## CaLa₂Fe₃Ru₃Si₆ [I4̄m2]
DFT (r2SCAN) results
volume: 17 Å³ per atom

## W5Ga [P4/nmm], no spin
DFT (r2SCAN) results
volume: 16 Å³ per atom

## TaNi₃Si [Imm2], no spin
DFT (r2SCAN) results
volume: 12 Å³ per atom

## NaHgSb [F4̄3m]
r2SCAN+rVV10 results
volume: 26 Å³ per atom

## Mg₂ZrCr [P4/nmm], no spin
DFT (r2SCAN) results
volume: 19 Å³ per atom

## CuMn₂O₃ [Cm]
r2SCAN+U results
volume: 12 Å³ per atom

## CrPS₄ [C2/m]
r2SCAN+rVV10 results
volume: 20 Å³ per atom
expt.: CrPS4 (C2): volume 20.16 Å³/atom (diffraction)

## CoAuTe₄ [P2/m]
r2SCAN+rVV10 results
volume: 25 Å³ per atom

## Zr₂VFe₃ [P6₃/mmc]
DFT-PBEsol results
volume: 14 Å³ per atom

## PdTe2 [R-3m]
DFT (r2SCAN) results
volume: 28 Å³ per atom
expt.: PdTe2 (P-3m1): volume 23.90 Å³/atom (113 K, diffraction)

## PbPdSe [P2₁3]
DFT (r2SCAN) results
volume: 22 Å³ per atom

## CoSiO4 [I-4]
DFT (r2SCAN) results
volume: 17 Å³ per atom

## RuNF₂ [P2/m]
r2SCAN+rVV10 results
volume: 12 Å³ per atom

## HfSn₃O₅ [P2₁/c]
r2SCAN+rVV10 results
volume: 15 Å³ per atom

## Ti₂Si [P6₃/mmc]
DFT (r2SCAN) results
volume: 15 Å³ per atom

## LaAl₄Si₃ [P3̄]
DFT (r2SCAN) results
volume: 22 Å³ per atom

## CuTiTaO₅ [P2₁]
DFT (r2SCAN) results
volume: 14 Å³ per atom

## Mn₃Al₄Si₂ [C2]
DFT (r2SCAN) results
volume: 13 Å³ per atom

## La₂Co₂S₅ [Pnma]
r2SCAN+rVV10 results
volume: 20 Å³ per atom

## ZnRh₂O₅ [Pmn2₁]
DFT (r2SCAN) results
volume: 11 Å³ per atom

## Nb₂SeS₂ [P1̄]
r2SCAN+rVV10 results
volume: 19 Å³ per atom

## GdHBr [R-3m]
r2SCAN+rVV10 results
volume: 21 Å³ per atom

## CoTi₂Te₅ [P3̄m1]
r2SCAN+rVV10 results
volume: 25 Å³ per atom

## Zn2Sc2S5 [P21/c]
r2SCAN+rVV10 results
volume: 20 Å³ per atom

## Cu₃NiO₆ [R3̄]
r2SCAN+U results
volume: 10 Å³ per atom

## Zn₂SnO₃(CO₃) [P1]
r2SCAN+rVV10 results
volume: 11 Å³ per atom

## Hf3FeCo2N [F-43m]
DFT (r2SCAN) results
volume: 14 Å³ per atom

## CaMn₂GeN₄ [P1]
DFT (r2SCAN) results
volume: 11 Å³ per atom

## Ta2O2N [C2221]
DFT (r2SCAN) results
volume: 12 Å³ per atom

## Nb₅Co₄Ge [P1]
DFT (r2SCAN) results
volume: 15 Å³ per atom

## Cu₅O₄F [Cmmm]
DFT (r2SCAN) results
volume: 12 Å³ per atom

## Co₃ZrO₅ [Pc]
r2SCAN+U results
volume: 12 Å³ per atom